Computed values

SevenNet-0 (machine-learned potential) gives Sc2InN3 in I4/mmm (-1.5% uniaxial strain along [001]) a volume of 11.9 Å³/atom.

GGA-PBE predicts that trigonal Ti₂V₃MoN₆ in P3m1, #156 has a volume of 9.2 Å³/atom.

GGA-PBE gives MgCdZn2O4 in P3m1 a volume of 13.4 Å³/atom.

PET-OMAD-S (machine-learned potential) predicts that monoclinic Mg₃N₂O₈ in P2₁/c, #14 (under uniaxial strain of -1% in the [001] direction) has a volume of 10.4 Å³/atom.

GGA-PBE predicts that rhombohedral ordered ZrS₁.₅Te₀.₅ in R-3m, #166 has a volume of 25.6 Å³/atom.

r²SCAN gives MgHf in R-3m a volume of 21.8 Å³/atom.

GFN1-xTB (tight binding) predicts that SiC in Imm2 has a volume of 11.7 Å³/atom. In the lab, SiC (24-layer polytype, R3m) shows a volume of 10.37 Å³/atom (diffraction).

GGA-PBE predicts that 4H-Ge in P6₃/mmc, #194 (under biaxial strain of -1.2% in the (0001) plane) has a volume of 23.5 Å³/atom. Experiment gives unstrained Ge (Fd-3m) a volume of 22.63 Å³/atom (298 K, diffraction).

GGA-PBE gives orthorhombic Sc₄Ni₇Si₂ in Pbam, #55 a volume of 14.0 Å³/atom.

GGA-PBEsol predicts that TaMo2CN2 in Cm (-0.8% biaxial strain in the (100) plane) has a volume of 10.1 Å³/atom.

GFN1-xTB (tight binding) gives zincblende GaN a volume of 12.9 Å³/atom. In the lab, GaN (P63mc) shows a volume of 11.52 Å³/atom (diffraction).

MACE-MPA-0 (machine-learned potential) gives tetragonal Ru₄Pt₂NiAl₇ in P4mm, #99 (under uniaxial strain of -2.4% in the [110] direction) a volume of 13.5 Å³/atom.